* Hf₂TaCN (R3m): PBEsol elastic stiffness constant C33 451.7 GPa, elastic stiffness constant C44 144.4 GPa, Drude plasma energy ħω_p averaged over directions 3.019 eV, in-plane Drude plasma frequency 2.763 eV, ħω_p,c 3.475 eV, bulk resistivity × MFP, directional mean 25.64 10⁻¹⁶ Ω m²
* MgCaTe₂ (P4/mmm): PBEsol elastic stiffness constant C33 94.97 GPa, elastic stiffness constant C44 21.05 GPa, ν_VRH 0.244, longitudinal sound velocity vl (polycrystalline) 4.177 km/s, aggregate shear-wave velocity VS 2.431 km/s, elastic Debye temperature θD 262.4 K
* Mg4LiAg2 (R-3m): PBEsol elastic stiffness constant C33 66.12 GPa, elastic stiffness constant C44 15.74 GPa, ν_VRH 0.329, longitudinal sound velocity vl (polycrystalline) 4.333 km/s, aggregate shear-wave velocity VS 2.186 km/s, elastic Debye temperature θD 270.1 K
* Al2O3 (R-3): r²SCAN elastic stiffness constant C33 369.7 GPa, elastic stiffness constant C44 103.6 GPa, ν_VRH 0.225, longitudinal sound velocity vl (polycrystalline) 10.30 km/s, aggregate shear-wave velocity VS 6.139 km/s, elastic Debye temperature θD 976.0 K [experimental value: Al2O3 (R-3c): Poisson's ratio 0.25 (dense ceramic), longitudinal speed of sound 10.8 km/s (ceramic, 298 K, density 3.90 g/cm3), transverse speed of sound 6.35 km/s (Voigt-Reuss-Hill average of measured elastic constants); Al2O3 (phase not stated): Debye temperature 923 K (approximate)]
* SnGe₄C (P3m1): LDA elastic stiffness constant C33 181.8 GPa, elastic stiffness constant C44 44.46 GPa, ν_VRH 0.276, Vickers hardness HV from an empirical formula 6.172 GPa, longitudinal sound velocity vl (polycrystalline) 4.756 km/s, aggregate shear-wave velocity VS 2.645 km/s
* Ti₅MoAu₂ (P4̄m2): PBEsol elastic stiffness constant C33 333.0 GPa, elastic stiffness constant C44 68.27 GPa, ν_VRH 0.292, longitudinal sound velocity vl (polycrystalline) 5.433 km/s, aggregate shear-wave velocity VS 2.945 km/s, elastic Debye temperature θD 389.3 K
* CaSO₄ (I4₁/amd): r²SCAN elastic stiffness constant C33 230.1 GPa, elastic stiffness constant C44 47.09 GPa, ν_VRH 0.299, longitudinal sound velocity vl (polycrystalline) 6.644 km/s, aggregate shear-wave velocity VS 3.554 km/s, elastic Debye temperature θD 511.2 K [experimental value: CaSO4 (anhydrite, Cmcm): Poisson's ratio 0.28, longitudinal speed of sound 5640 m/s, or 5.64 km/s, transverse speed of sound 3.4 km/s]
* PtRhCu₆ (P4/mmm): PBEsol elastic stiffness constant C33 229.6 GPa, elastic stiffness constant C44 95.55 GPa, ν_VRH 0.371, longitudinal sound velocity vl (polycrystalline) 4.837 km/s, aggregate shear-wave velocity VS 2.193 km/s, elastic Debye temperature θD 320.1 K
* LiFeI₄ (I4̄): HISS (remark: not the ground state) elastic stiffness constant C33 8.63 GPa, elastic stiffness constant C44 4.16 GPa, largest single-site spin moment (m_max) 4.015 μB, ν_VRH 0.230, longitudinal sound velocity vl (polycrystalline) 1.395 km/s, aggregate shear-wave velocity VS 0.826 km/s
* K2CdTiO4 (I-4): PBEsol elastic stiffness constant C33 38.22 GPa, elastic stiffness constant C44 23.42 GPa, ν_VRH 0.370, longitudinal sound velocity vl (polycrystalline) 4.089 km/s, aggregate shear-wave velocity VS 1.859 km/s, elastic Debye temperature θD 241.2 K
* W₂CoRu₅ (I4/mmm): HSE06 elastic stiffness constant C33 493.8 GPa, elastic stiffness constant C44 255.1 GPa, Γ-point frequency of the computational cell's topmost phonon branch 280.4 cm⁻¹, ν_VRH 0.274, longitudinal sound velocity vl (polycrystalline) 6.402 km/s, aggregate shear-wave velocity VS 3.573 km/s
* SrScNiAs₂ (I4̄m2): PBEsol elastic stiffness constant C33 65.71 GPa, elastic stiffness constant C44 26.80 GPa, ν_VRH 0.317, longitudinal sound velocity vl (polycrystalline) 4.181 km/s, aggregate shear-wave velocity VS 2.162 km/s, elastic Debye temperature θD 262.4 K
* ScPt2Sn (P63/mmc): PBEsol elastic stiffness constant C33 227.0 GPa, elastic stiffness constant C44 37.57 GPa, ν_VRH 0.363, longitudinal sound velocity vl (polycrystalline) 4.244 km/s, aggregate shear-wave velocity VS 1.969 km/s, elastic Debye temperature θD 250.4 K
* CaInAlSe4 (I-4): PBEsol elastic stiffness constant C33 17.61 GPa, elastic stiffness constant C44 11.40 GPa, ν_VRH 0.312, longitudinal sound velocity vl (polycrystalline) 2.867 km/s, aggregate shear-wave velocity VS 1.498 km/s, elastic Debye temperature θD 165.3 K
* Na₂CdGeSe₄ (I4̄): PBEsol elastic stiffness constant C33 20.86 GPa, elastic stiffness constant C44 12.43 GPa, ν_VRH 0.391, longitudinal sound velocity vl (polycrystalline) 2.803 km/s, aggregate shear-wave velocity VS 1.186 km/s, elastic Debye temperature θD 131.3 K
* W2NbIr (P42/mmc): PBEsol elastic stiffness constant C33 549.1 GPa, elastic stiffness constant C44 92.30 GPa, ν_VRH 0.312, longitudinal sound velocity vl (polycrystalline) 5.255 km/s, aggregate shear-wave velocity VS 2.745 km/s, elastic Debye temperature θD 364.8 K